Task: estimate the TM result for a neutral Rh-on-Sn antisite in CrRh2Sn [I4/mmm] (32-atom cell) (remark: doubtful: the average over energy may be far from the value at the Fermi level itself, and can even change the other way).
Answer: density of states within about 0.4 eV of the Fermi level 0.667 states/eV per atom

Task: estimate the HISS result for the (001) facet of Cr1 La1 S3 [Pnma, no. 62] (6.5 Å film).
Answer: ionization energy 5.50 eV

Task: estimate the PBEsol result for the (010) facet of Al4 Co1 Cu5 [C2/m, no. 12] (4.0 Å film).
Answer: work function 4.54 eV

Task: estimate the HSE06 result for a Ni dopant on an Ir site (Ni_Ir) in Ir1 Mg5 Pd4 [P4/mmm, no. 123] (1 in 4).
Answer: density of states within about 0.4 eV of the Fermi level 0.230 states/eV per atom

Q: What does r²SCAN give for a neutral interstitial N atom (N_i) in Ni1 Ta3 [Pm-3n, no. 223] (32-atom cell)?
A: The density of states within about 0.4 eV of the Fermi level is 0.856 states/eV per atom.

Q: What does HSE06 give for an Ag dopant on a Cd site (Ag_Cd) (site 2 of 3) in ordered CdS0.2Se0.8 [I-4m2, no. 119] (1 in 15)?
A: The theoretical widest gap near the Fermi level is 1.357 eV and the theoretical gap between filled and empty levels is 0.000 eV.

Q: What does PBEsol give for the (11-20) facet of Ca1 Ir1 La2 [R-3m, no. 166] (6.2 Å film)?
A: The surface energy is 0.85 J/m2.

Task: estimate the HSE06+D3 result for a sheet of SiBiTe3 [P-31m] (1 layer).
Answer: theoretical band gap 1.97 eV
As measured, bulk SiBiTe3 (R-3) has a band gap of 0.25 eV (infrared absorption edge).